formula  symmetry  case  functional  remark  result  expt.
Yb2PdPtSb2  Pmn21, no. 31  2 + 2 superlattice  DFT-r2SCAN  -  formation energy -1.1 eV per atom  -
antiperovskite Sc3InC  Pm-3m  -  vdW-DF-cx  -  density of states within about 0.4 eV of the Fermi level 0.322 states/eV per atom  -
La2NiPtGe4  Amm2, no. 38  1 + 1 superlattice  DFT-PBEsol  -  density of states within about 0.4 eV of the Fermi level 0.420 states/eV per atom  -
NaLiPbGeBr6  R3, no. 146  -  DFT-r2SCAN  -  formation energy -1.3 eV per atom  -
FePtNiCu  I-4m2, no. 119  -  WC  -  density of states within about 0.4 eV of the Fermi level 0.600 states/eV per atom; spin polarisation near the Fermi level -38.14 %; largest spin moment on one atom 3.042 μB  -
Y3PSbAs  Pmmn, no. 59  2 + 2 superlattice  DFT-r2SCAN  -  volume 26 Å³ per atom  -
LuTi2Ir2  I4/mmm, no. 139  -  DFT-PBEsol  -  volume 18 Å³ per atom  -
MoWSiGe3  Amm2, no. 38  1 + 1 superlattice  M06-SX  -  calculated band gap 0.0 eV  -
HfRuGe  P-6m2, no. 187  -  MS-B86bl  -  formation energy -0.6 eV per atom  -
MgLa2C2  I4/mmm, no. 139  -  DFT-r2SCAN  -  volume 22 Å³ per atom  -
TaZn3  P-6m2, no. 187  -  r2SCAN+SOC  -  volume 15 Å³ per atom  -
ordered Si0.5Ge0.5O2  I-4, no. 82  3 + 3 superlattice  MS0  -  electron effective mass 0.69 electron masses  -
Pt4Ag2InGa  P4/mmm, no. 123  2 + 2 superlattice  MACE-MPA-0 (machine-learned potential)  -  volume 17 Å³ per atom  -
In2H2SeS  P-1, no. 2  2 + 2 superlattice  r2SCAN+D3(BJ)  -  formation energy -0.4 eV per atom  -
Cs2MoI3Br3  P-3m1, no. 164  2 + 2 superlattice  MS-PBEl  -  magnetic moment 0.2 μB per atom  -
hexagonal Ni3Sn  -  -  DFT (LDA)  -  volume 12 Å³ per atom  volume 12.89 Å³/atom (diffraction)
Rb2AlGaS4  C2  1 + 1 superlattice  DFT-r2SCAN  -  electron effective mass 0.41 electron masses  -
Sr2CoGe  R3m  -  DFT-PBEsol  -  volume 30 Å³ per atom  -
HfMn2AsP  Pmmn  2 + 2 superlattice  PBEsol+DMFT  -  calculated band gap 0.0 eV  -
Ti6O  P-31m, no. 162  -  GAM  doubtful: it includes the strain energy of another functional's geometry  formation energy -0.6 eV per atom  -
HgAsP  Pbcm, no. 57  2 + 2 superlattice  PET-MAD-S 1.6 (machine-learned potential)  doubtful: it relaxed to a cell whose proportions differ from the given one's by over 8%  bulk modulus 23 GPa  -
Y2FeAg  P4/mmm, no. 123  -  PET-OMat-S (machine-learned potential)  -  bulk modulus 71 GPa  -
K2Ga2O2TeS  Pmm2, no. 25  2 + 2 superlattice  LAK  doubtful: it includes the strain energy of another functional's geometry  formation energy -1.3 eV per atom  -
Cd3MgSe2S2  R3m, no. 160  2 + 2 superlattice  PET-MAD-S 1.6 (machine-learned potential)  -  elastic constant C44 13.84 GPa; highest zone-centre vibration of the computed cell 362.9 cm⁻¹; Poisson's ratio (Hill average) 0.368; longitudinal speed of sound in a polycrystal 4.030 km/s; transverse speed of sound in a polycrystal 1.840 km/s; elastic Debye temperature 207.4 K  -